Computed values

Crystal & Symmetry & System & Theory & Volume per atom [Å³ per atom] & measured \\
\hline
LiBe2O2F & Cmc21 & - & HSE06 hybrid DFT & 7.9 & - \\
rock-salt LiBr & Fm-3m & - & r2SCAN+rVV10 & 20.1 & volume = 20.81 Å³/atom (diffraction) \\
niobium triiodide & P63/mcm, no. 193 & - & r2SCAN+rVV10 & 36.4 & - \\
Na4FeO3 & Cc, no. 9 & - & r2SCAN meta-GGA & 14.7 & volume = 14.99 Å³/atom (diffraction) \\
anti-Ruddlesden-Popper Sr4Sb2O & I4/mmm & - & DFT (PBE) & 31.0 & - \\
Pb2Th5O12 & C2/m & no spin & r2SCAN+rVV10 & 16.4 & - \\
LiFeAlF6 & C2 & - & r2SCAN+U & 10.3 & - \\
Er2Ir6B & Fm-3m & - & DFT (PBE) & 15.4 & - \\
NdTeCl & Pnma & - & DFT (PBE) & 27.5 & - \\
NaLu2O2N & P-3m1, no. 164 & - & r2SCAN meta-GGA & 13.2 & - \\
Fe12NiN4 & Im-3, no. 204 & - & r2SCAN meta-GGA & 10.8 & - \\
NaGaSiS4 & I-4, no. 82 & - & HSEsol & 23.2 & - \\
α-molybdenum trichloride & - & - & r2SCAN+D4 & 23.1 & volume = 22.22 Å³/atom (diffraction) \\
Mn5Co7Si4 & P-43m, no. 215 & - & DFT (PBE) & 11.1 & - \\
YOs2Ge2 & I4/mmm, no. 139 & - & r2SCAN meta-GGA & 17.7 & - \\
sulvanite-type copper niobium sulfide & - & - & r2SCAN+rVV10 & 20.1 & volume = 20.80 Å³/atom (294 K, diffraction) \\
NaLiSiH6 & P-31c & - & r2SCAN meta-GGA & 9.7 & - \\
Rb2NiMnCl6 & P4/mmm, no. 123 & - & r2SCAN+U & 24.4 & - \\
Y2Ni3B6 & Cmmm, no. 65 & - & DFT (PBE) & 10.6 & - \\
Na2Mn5Cl12 & P2/m & - & r2SCAN+U+rVV10 & 23.5 & - \\
RbCd4S4Cl & P3m1, no. 156 & - & r2SCAN meta-GGA & 27.1 & - \\
Na3GaGeO5 & Pna21, no. 33 & - & r2SCANh & 13.0 & - \\
Li2CoGeS4 & Pc & - & r2SCAN meta-GGA & 19.8 & - \\
MgMnFe2As2 & P4mm & - & r2SCAN meta-GGA & 15.3 & - \\
NaOsAsO6 & P312, no. 149 & without spin polarization & r2SCAN meta-GGA & 12.5 & - \\
Cs4Sn5 & I4, no. 79 & - & r2SCAN+rVV10 & 58.5 & - \\
Y3Mg2CoSi3 & Amm2, no. 38 & - & r2SCAN meta-GGA & 19.6 & - \\
W2ReB6 & Cmcm, no. 63 & without spin polarization & DFT (PBE) & 9.4 & - \\
RbAg4As2 & P63/mmc, no. 194 & - & r2SCAN meta-GGA & 23.3 & - \\
Ti3O & I4/mmm, no. 139 & - & r2SCAN meta-GGA & 13.5 & Ti3O (P-31c): volume = 13.72 Å³/atom (diffraction) \\
ZrGeTe4 & Cmc21 & - & r2SCAN+D4 & 30.4 & volume = 29.04 Å³/atom (150 K, diffraction) \\
GeClF3 & R3m, no. 160 & - & r2SCAN meta-GGA & 21.8 & - \\